[HSE06] BiRhO3 (Pnma): theoretical band gap Eg = 1.71 eV; vs experimental value: band gap 1.3 eV (powder, diffuse reflectance)
[PBEsol] Ca4PBr5 (C2/m): theoretical maximum bandgap in the neighbourhood of the Fermi energy = 1.926 eV, theoretical energy gap between occupied and unoccupied states = 1.926 eV